Crystal; Symmetry; Case; observed; Method; Remark; Result
gaseous LaFCl2; -; -; -; PBE0-D3(BJ); -; "total dipole moment 2.84 D; HOMO level -8.71 eV; computed frontier orbital energy gap 6.37 eV; ZPE correction to the electronic energy 8.2 kJ/mol; standard molar entropy S°_m(298 K) 355 J/(mol K); harmonic wavenumber of the strongest infrared band 540 cm^-1"
clean β2(2×4) reconstruction of GaAs(001); -; reaction InCH3(g) → InCH3* (adsorption of a growth species), 2.55 nm² surface cell; -; HSE06-D3(BJ)//r2SCAN+rVV10; not checked against measurements; E_ad (< 0 for a bound adsorbate) -2.15 eV
low-density a-InGaZnO4 (ρ = 5.24 g/cm³); -; Ga atom (bonded to 5 O at 1.88 to 2.09 Å), defect-free, melt-quenched sample 1; -; r2SCAN with semicore states; "such values missed their lab check; a learned potential made the glass; the sign means little, as η is near 1"; ⁷¹Ga quadrupolar coupling constant C_Q 28.5 MHz
gaseous CH3CH2I; -; 10 Pa in N2 carrier gas at 100 Pa; -; unimolecular rate theory on CCSD(T)//PBE0-D3(BJ); the same calculation in ωB97M-V missed its lab check on main-group rates; "decadic logarithm of the maximum total rate coefficient for single-step unimolecular decomposition in s⁻¹ at 100 °C -16.5; decadic logarithm of the maximum total rate coefficient for single-step unimolecular decomposition in s⁻¹ at 200 °C -10.0; decadic logarithm of the maximum total rate coefficient for single-step unimolecular decomposition in s⁻¹ at 300 °C -5.8; decadic logarithm of the maximum total rate coefficient for single-step unimolecular decomposition in s⁻¹ at 400 °C -3.0; T(k_tot,upper = 0.01 s⁻¹) for one-step unimolecular decomposition 445 °C"
the gas-phase ion-pair formation e⁻ + ZnCl2(py) → ZnCl(py)⁺ + Cl⁻ + e⁻; -; py: pyridine; -; r2SCAN-D4//ωB97X-D3(BJ); not checked against measurements; 0 K thermochemical limit for the reaction 6.81 eV
amorphous multicomponent oxide with In, Ga and Zn cations in a mole ratio of 5:1:6; -; "O atom (bonded to 2 In and 2 Zn; 3.73 Å from the defect) at an O vacancy (charge +2; the missing O was bonded to 1 In and 3 Zn; nearest metals Zn at 1.8 Å, Zn at 2.4 Å, Zn at 2.5 Å, Zn at 2.9 Å and In at 3.2 Å)"; -; r²SCAN; "such values missed their lab check; a learned potential made the glass"; "¹⁷O quadrupole coupling C_Q (eQV_zz/h) -2.30 MHz; EFG asymmetry parameter η 0.47"
CH3CH(CH3)NC(CH3)O* + O* → CH3C(CH3)NC(CH3)O* + OH* step on the (111) surface of Cu; -; -; -; harmonic transition-state theory on r2SCAN+rVV10//rev-vdW-DF2; the same calculation in rev-vdW-DF2 missed its lab check on barriers; "lg(k_f/s⁻¹) at 200 °C, site-normalised, unit coverages 2.4; lg(k_f/s⁻¹) at 300 °C, site-normalised, unit coverages 4.3; lg(k_f/s⁻¹) at 400 °C, site-normalised, unit coverages 5.6; 300 °C reverse rate constant per site at unit coverages, log10(k/s⁻¹) 6.3"
InAs (F-43m) with C on 3.7% of the As sites (6.6×10²⁰ cm⁻³); -; periodic array of neutral dopants, at the undoped r2SCAN+rVV10 lattice, no spin-orbit coupling; -; LAK on r2SCAN geometries; not checked against measurements; "VBM energy of the doped crystal relative to the pristine VBM, after alignment at the host cores 0.036 eV; band-unfolding weight of the VBM state 98 %; C character at the top of the valence band 2.4 %; change in CBM energy due to doping, with the host atom cores as reference -0.104 eV; spectral weight retained by the conduction band edge 94 %; C share of the CB edge 3.3 %"
the aqueous reaction NH3 + Si(OH)4 → Si(OH)3(NH2) + H2O; -; undissociated molecules at 1 mol/L in pure water, no explicit solvent; -; DLPNO-CCSD(T)/CBS//B3LYP-D4 plus ωB97M-V/SMD solvation; checked against only a few measurements; ΔG_rxn at 25 °C 44.9 kJ/mol
clean (110) facet of W; -; "reaction HfCl4 → HfCl4* (between the inhibitors) at a full inhibitor layer of butyl(dimethylamino)dimethylsilane (bound by SiMe2(nBu)(NMe2) → SiC8H20N* + ½ H2; 2.0 per nm²), less one molecule per cell,, 1.48 nm² supercell"; -; r2SCAN+rVV10; not checked against measurements; reaction energy with the products still adsorbed, referenced to the separated reactants -2.85 eV
antipolar orthorhombic ZrO2 (Pbca) with 12.5 cat.% Gd, 6.25 cat.% Ce and charge-compensating oxygen vacancies (3.12% of O sites); -; zero stress, one Zr26Gd4Ce2O62 special quasirandom structure (SQS); -; r²SCAN; "not checked against measurements; the antipolar phase is strongly distorted"; ΔE relative to the monoclinic phase 7.5 meV per formula unit
(3-aminopropyl)triethoxysilane adsorbed on bare α-MoO3(010); -; molecularly adsorbed at 0.77 per nm²; -; rev-vdW-DF2//r2SCAN+rVV10; not checked against measurements; E_ad (negative values indicate attraction to the surface) -0.72 eV
decomposition SiCl2I* → SiCl2* + I* over MnP-structured RhSi (011), Si termination, axes b < a < c; -; -; -; harmonic transition-state theory on optB88-vdW//rev-vdW-DF2; the same calculation in rev-vdW-DF2 missed its lab check on barriers; "log10 k_f(200 °C) in s⁻¹ 12.1; log10 k_f(300 °C) in s⁻¹ 12.1; log10 k_f(400 °C) in s⁻¹ 12.1; 300 °C reverse rate constant per site at unit coverages, log10(k/s⁻¹) 7.4"
antipolar orthorhombic Hf0.5Zr0.5O2 (Pbca) with 6.25 cat.% Gd, 6.25 cat.% Ga and charge-compensating oxygen vacancies (3.12% of O sites); -; zero stress, one Hf14Zr14Gd2Ga2O62 special quasirandom structure (SQS); -; r2SCAN+rVV10; -; "effective coordination of Ga atoms 5.2; mean interatomic distance from Ga to its bonded neighbors 1.986 Å; effective coordination of O atoms 3.3; mean interatomic distance from O to its bonded neighbors 2.127 Å"
monoclinic HfO2(001) hydroxylated to 7.6 bridged OH groups/nm²; -; "surface Hf atom (bonded to 6 O; 1.2 Å below the surface's top heavy atom; one of 4 alike)"; -; PBEsol ΔSCF on r2SCAN+rVV10 geometries; "its lab check passed, but had no case like this; less sure for a transition metal in a compound"; E_B(Hf 4f7/2) − E_B(substrate Hf 4f7/2) 0.02 eV
gaseous HfCpBr; -; name: bromo(cyclopentadienyl)hafnium; -; B2GP-PLYP-D3(BJ)//ωB97X-D3(BJ); a ground state's spin is unsure; singlet–triplet electronic energy gap (E_T − E_S) 0.09 eV
monoclinic gallium(III) oxide; -; Te substituting for O, on O bonded to 3 Ga at 1.91 Å on average, magnetization 1 μB per cell at charge +3 and 0 μB per cell at charge +2; -; r²SCAN; "one charge is never the lowest (negative U); such values missed their lab check"; "relaxation energy in charge state +3, from the equilibrium geometry of charge state +2 0.97 eV; Huang-Rhys parameter for charge state +3, from the relaxed geometry of charge state +2 37; effective harmonic phonon energy of the q = +3 potential energy curve in the +3/+2 configuration coordinate diagram 20 meV; relaxation energy in charge state +2, from the equilibrium geometry of charge state +3 1.02 eV; Huang-Rhys parameter for charge state +2, from the relaxed geometry of charge state +3 41; effective harmonic phonon energy of the q = +2 potential energy curve in the +3/+2 configuration coordinate diagram 19 meV"
gaseous SiH3(tBu); -; -; -; PBE0-D3(BJ); -; "total dipole moment 0.83 D; HOMO level -7.88 eV; computed frontier orbital energy gap 7.65 eV; ZPE correction to the electronic energy 382.7 kJ/mol; standard molar entropy S°_m(298 K) 341 J/(mol K); harmonic wavenumber of the strongest infrared band 2204 cm^-1"
Rh (rhodium metal); Fm-3m; interstitial C atom, C at its preferred site, with 6 Rh in its coordination shell; -; r²SCAN; -; "q_Bader(C) -0.56 e; C Bader volume 6.4 Å³"
gaseous Ti(OH)⁺; -; triplet, cation of: hydroxotitanium; -; ωB97X-D3(BJ); -; Ti–O separation 1.761 Å
cubic diamond (carbon); -; substitutional Fe atom, net spin moment: 0 μB for charge 0, 1 μB for charge -1; -; r²SCAN; "from an extrapolated curve; such barriers missed their lab check, and real ones can be far lower"; classical electron capture barrier at charge 0 from the configuration coordinate diagram 0.35 eV
pristine (111) face of Cu2O; -; ordered monolayer of the sulfonic acid C4H10O3S (R-SO3H → RSO3* + H*, R = butyl, H* on a surface anion); -; rev-vdW-DF2; "this kind of calculation missed its lab check; a non-stoichiometric surface may be more stable; at one density or more, not every molecule is bonded to the surface; at one density or more, protons moved, so the layer isn't quite the equation's product; at one density or more, includes a rearrangement of the surface"; coverage Γ with the lowest energy per adsorbed molecule (3.23 or 4.84) 3.23 molecules/nm²
aqueous-phase reaction between H2O and SiH2(OH)(SiH2OH) forming SiH2(OH)2 and SiH3(OH); -; solutes in molecular (undissociated) form, 1 M in pure water, implicit solvation only; -; PBE0-D3(BJ)/SMD//B3LYP-D4; checked against only a few measurements; ΔG_rxn at 25 °C -107.6 kJ/mol
TaV2 Laves phase; Fd-3m; -; a = 7.16 Å (diffraction); r²SCAN; -; lattice parameter along the a axis 7.101 Å